Simulation summary

formula & symmetry & case & theory & result & measured \\
\hline
rhombohedral GaAlO$_{3}$ & R3c, no. 161 & uniaxial strain ε = +0.5% along [1$\bar{1}$00] & PBEsol & a-axis lattice constant 4.904 angstrom; unit-cell parameter c 13.19 angstrom; calculated density 5.268 g/cc; mean nearest-neighbor separation 1.885 angstrom; shortest O–X distance (X in the first shell) 1.874 angstrom; longest O–X distance (X = first-shell neighbor) 2.098 angstrom & - \\
hcp lead & - & - & PBEsol & a-axis lattice constant 3.462 angstrom; unit-cell parameter c 5.708 angstrom; calculated density 11.61 g/cc; mean nearest-neighbor separation 3.462 angstrom & a = 3.48, c = 5.59 Å (diffraction); Pb (Fm-3m): density 11.34 g/cm³ (cast) \\
Ti2AlC MAX phase & P63/mmc & - & r²SCAN & a-axis lattice constant 3.058 angstrom; unit-cell parameter c 13.71 angstrom; calculated density 4.031 g/cc; mean nearest-neighbor separation 2.300 angstrom & a = 3.056, c = 13.623 Å, density 4.1 g/cm³ (211 MAX phase) \\
Li3LaPAs & P3m1 & - & PBE & a-axis lattice constant 4.294 angstrom; unit-cell parameter c 6.964 angstrom; calculated density 3.966 g/cc; mean nearest-neighbor separation 2.665 angstrom & - \\
monoclinic Li$_{4}$ScMn$_{3}$O$_{8}$ & C2/m, no. 12 & - & PBE+U & a-axis lattice constant 10.23 angstrom; length of lattice vector b 6.162 angstrom; unit-cell parameter c 6.113 angstrom; cell angle beta (conventional cell) 126.3 degrees & - \\
tetragonal SrPbRhO$_{4}$ & I4mm, no. 107 & - & PBEsol & a-axis lattice constant 3.894 angstrom; unit-cell parameter c 12.51 angstrom; calculated density 8.082 g/cc; mean nearest-neighbor separation 2.099 angstrom & - \\
rhombohedral Ce$_{2}$SnPbO$_{6}$ & R3, no. 146 & +1% equibiaxial strain in (0001) & PBEsol & a-axis lattice constant 6.235 angstrom; unit-cell parameter c 14.60 angstrom; calculated density 7.116 g/cc; mean nearest-neighbor separation 2.241 angstrom; shortest O–X distance (X in the first shell) 2.199 angstrom; longest O–X distance (X = first-shell neighbor) 2.421 angstrom & - \\
Mo$_{3}$S$_{4}$Te$_{2}$ & - & 2D sheet & PBEsol & a-axis lattice constant 3.254 angstrom; length of lattice vector b 16.79 angstrom; mean nearest-neighbor separation 2.458 angstrom; thickness d from the bottommost to the topmost atom 3.519 angstrom; shortest Mo–X distance (X in the first shell) 2.375 angstrom; longest Mo–X distance (X = first-shell neighbor) 2.700 angstrom & - \\